## MgHfO₃ in R3c
WC results
formation energy: -3.43 eV/atom

## Ta₄NbMo₇ in I4/mmm
SevenNet-0 (machine-learned potential) results
formation energy: -0.25 eV/atom

## SrCd₂O₃ in Immm
MACE-MPA-0+D3(BJ) (machine-learned potential) results
formation energy: -1.74 eV/atom

## Au4In7Cu in P-43m
PET-OMAD-S (machine-learned potential) results
formation energy: -0.16 eV/atom

## Ru2Rh3Al5 in P4/mmm
hybrid DFT (HSE06) results
remark: doubtful: it includes the strain energy of another functional's geometry
formation energy: -1.20 eV/atom

## Li₂CaI₄ in C2/m
rev-vdW-DF2 results
formation energy: -1.66 eV/atom

## YW₂B₆ in P6/mmm
optB88-vdW results
remark: doubtful: it includes the strain energy of another functional's geometry
formation energy: -0.30 eV/atom

## L12 YAl₃ in Pm3̄m
DFT (r2SCAN) results
formation energy: -0.45 eV/atom
observed: YAl3 (P63/mmc): formation enthalpy = -186 kJ/mol (give or take 0.019, at 298 K, by high-temperature Calvet calorimetry)

## TiIrCoGe in I4̄m2
DFT (r2SCAN) results
formation energy: -0.54 eV/atom

## In2Ga2P3Sb in Amm2
DFT (r2SCAN) results
formation energy: -0.32 eV/atom

## KAgAsCl6 in C2
DFT (PBEsol) results
formation energy: -0.89 eV/atom

## Mg₂Zn₃CdSe₄Te₂ in P1
MS-B86bl results
remark: doubtful: it includes the strain energy of another functional's geometry
formation energy: -0.75 eV/atom

## HfNb₂C in Cmmm
DFT (PBEsol) results
formation energy: -0.42 eV/atom

## Sn2NbTe6 in C2/m
r2SCAN+rVV10 results
formation energy: -0.25 eV/atom

## CsPbInCl₆ in P312
DFT (r2SCAN) results
formation energy: -1.61 eV/atom

## CsCuCdTe₂ in Cmme
DFT (r2SCAN) results
formation energy: -0.65 eV/atom

## Nb₄CN₂ in I4̄m2
r2SCAN+D3(BJ)-ATM+SOC results
formation energy: -0.99 eV/atom

## I₈Br₃Cl in P1
rVV10 results
formation energy: -0.51 eV/atom

## Sr₅Mg in P6̄2m
mBEEF results
formation energy: 0.08 eV/atom

## La₂Cr₄SiGe₃C₂ in I4mm
rev-vdW-DF2 results
remark: doubtful: it includes the strain energy of another functional's geometry
formation energy: -0.40 eV/atom

## Ba3Be2As4 in C2/m
PET-MAD-S 1.6 (machine-learned potential) results
formation energy: -0.95 eV/atom

## Pb4CdS5 in I4
hybrid DFT (HSE06) results
formation energy: -0.57 eV/atom

## GeSiO₄ in I4̄
MACE-MPA-0 (machine-learned potential) results
formation energy: -2.38 eV/atom

## NiCu₄Al₅ in P4/mmm
DFT (PBEsol) results
formation energy: -0.29 eV/atom